## Hf2 O8 Ti1 Zr1 [Pmm2, #25], +2% biaxial strain in the (001) plane
r2SCANh results
computed energy gap: 4.55 eV

## HfZr3S8 [P-4m2]
HSE06@PBE results
computed energy gap: 1.79 eV

## Li1 Mg7 [P-6m2, #187], +1% biaxial strain in the (0001) plane
r²SCAN results
computed energy gap: 0.00 eV

## As4 Br1 Cl1 I2 Se4, nanosheet, +1.5% uniaxial strain along a shortest lattice vector
GGA-PBEsol results
remark: doubtful: the k-points may have missed a band edge, or a crossing of bands
computed energy gap: 1.20 eV

## 1T-tin diselenide [P-3m1, #164]
LDA results
computed energy gap: 0.20 eV
experiment: band gap = 1.0 eV (CdI2 type (C6), indirect)

## Be4 Br3 I5 [P1, #1], -1% biaxial strain in the (001) plane
LDA results
computed energy gap: 4.48 eV

## Ba2PbNb3O9 [P4/mmm], at 5 GPa
r²SCAN results
computed energy gap: 0.00 eV

## tetragonal lead titanate [P4mm, #99]
GGA-PBEsol results
remark: doubtful: it relaxed to a cell whose proportions differ from the given one's by over 8%
computed energy gap: 1.64 eV

## barium sulfide [Pm-3m, #221]
HSE06 results
computed energy gap: 2.34 eV
experiment: BaS (rock salt, Fm-3m): band gap = 3.8 eV (indirect)

## In2GaAlO6 [Cm], -3% uniaxial strain along [010]
r²SCAN results
computed energy gap: 2.05 eV

## Mg2TiSiO6 [R3], at 3 GPa
GGA-PBE results
computed energy gap: 3.41 eV

## ilmenite-type zinc metagermanate [R-3, #148]
HSE06@PBE results
computed energy gap: 4.28 eV

## O1 Rb1 Te1 Y1 [Pmm2, #25], -2.25% biaxial strain in the (001) plane, other dimensions held
HSE06 results
computed energy gap: 0.87 eV

## Al3 As2 Ga3 N4 [Amm2, #38], on the lattice of Al3Ga3N4P2
PBE+D3(BJ) results
computed energy gap: 0.00 eV

## InGaN2 [R-3m]
B3LYP results
computed energy gap: 1.92 eV
experiment: In0.5Ga0.5N (alloy, wurtzite, P63mc): band gap = 1.75 eV (film, 295 K, optical absorption)

## Mo3 Pt1 Te8 [Pmm2, #25], +1.5% biaxial strain in the (010) plane, other dimensions held
rVV10 results
computed energy gap: 0.00 eV

## rhombohedral barium titanate, +3% biaxial strain in the (0001) plane
PBE0 results
computed energy gap: 4.71 eV
experiment: unstrained BaTiO3 (tetragonal perovskite): band gap = 3.2 eV (approximate value)

## wurtzite aluminum phosphide [P63mc, #186], +2% uniaxial strain along [1-100]
PBE+D4 results
computed energy gap: 1.78 eV
experiment: unstrained AlP (phase not stated): band gap = 2.45 eV (approximate)

## Au1 Bi4 Cu1 Sn4 [C2, #5], +2.4% biaxial strain in the (001) plane, other dimensions held
PBE+D3(BJ) results
computed energy gap: 0.00 eV

## As1 Ge2 N4 Tl1 [I-4, #82], at 4 GPa
GGA-PBEsol results
computed energy gap: 0.00 eV

## Ge1 O4 Si1 [Cmmm, #65], +1% uniaxial strain along [100]
GGA-PBEsol results
computed energy gap: 2.85 eV

## Mo1 O6 W1 [P4cc, #103], +1% biaxial strain in the (001) plane
GGA-PBE results
computed energy gap: 0.56 eV

## Ba1 Cs2 Hf1 S4 [P-3m1, #164]
r²SCAN results
computed energy gap: 0.00 eV

## scandium phosphate [I-4, #82]
HSE06 results
computed energy gap: 6.69 eV
experiment: ScPO4 (I41/amd): optical gap = 7.5 eV (powder, exciton peak in VUV luminescence excitation spectrum)